Calculated properties

[PBEsol] SnGe4Te5 in I4/mmm, at p = 4 GPa: atomic volume = 26.3 A^3/atom
[PBEsol] Mn2FeNi9 intermetallic in P4/mmm: total magnetic moment per atom = 1.24 μ_B/atom
[MACE-MPA-0 (machine-learned potential)] Ta2NbCo9 in R3m: second-order elastic constant C44 = 86.24 GPa, ν_VRH = 0.312, aggregate compressional wave velocity VP = 5.769 km s⁻¹, transverse wave speed cT in a polycrystalline solid = 3.015 km s⁻¹, Debye temperature from elastic wave velocities = 436.4 K
[r2SCAN] lead zirconium tin oxide (Pb2ZrSnO6) in P4/mmm: atomic volume = 14.0 A^3/atom
[PBE] C in Fd-3m: Hill-averaged shear modulus GH = 517.7 GPa, Young's modulus (Voigt–Reuss–Hill average) = 1110 GPa, second-order elastic constant C11 = 1050 GPa, second-order elastic constant C12 = 123.9 GPa, second-order elastic constant C44 = 557.5 GPa [observed: shear modulus 535.7 GPa (diamond), Young's modulus 1200 GPa (diamond, 298 K), C11 1076 GPa (diamond, 300 K), C12 124 GPa (single crystal, 300 K), C44 576 GPa (diamond, 300 K)]
[r2SCAN] GeSiO4 in Cc, (100) biaxial strain, ε = -1%: computed direct gap Eg,dir = 5.378 eV
[PW91] ScInAl2N4 in I-4 (remark: doubtful: it includes the strain energy of another functional's geometry): formation energy = -1.06 eV per atom
[PET-OMat-S (machine-learned potential)] K4Sb2O5 in Amm2: atomic volume = 21.8 A^3/atom
[PBE] Ag5PS4Cl2 in Amm2, (010) biaxial strain, ε = -0.8%: E_strained − E_unstrained = 0.606 meV atom⁻¹, average in-plane stress (σxx + σyy)/2 (tensile > 0) = -0.473 GPa
[PET-MAD-S 1.6 (machine-learned potential)] cadmium zinc oxide (CdZnO2) in P-4m2, +0.75% [100] uniaxial strain (remark: without LO-TO splitting): ω_max(Γ) = 499 cm^-1
[SCAN] rock-salt GeS in Fm-3m: atomic volume = 19.5 A^3/atom [observed: GeS (Pnma): volume 20.54 Å³/atom (diffraction)]
[PBE] Ti2SiGe3 in C2, -0.5% uniaxial strain along [001]: atomic volume = 15.6 A^3/atom
[PBEsol] AuSbSe2 in P3m1: atomic volume = 28.5 A^3/atom
[AM05] HfSiC2 in P3m1, -1% [0001] uniaxial strain: effective mass of electrons = 0.32 m0
[MACE-MPA-0 (machine-learned potential)] rutile TiO2, (001)-plane biaxial strain: +2.25%, cell clamped out of plane (remark: without LO-TO splitting): ω_max(Γ) = 710 cm^-1 [observed: unstrained TiO2 (rutile, P42/mnm): highest zone-centre phonon 826 cm⁻¹ (Raman)]
[PBE] GeC in Pm, -0.5% [100] uniaxial strain: atomic volume = 12.6 A^3/atom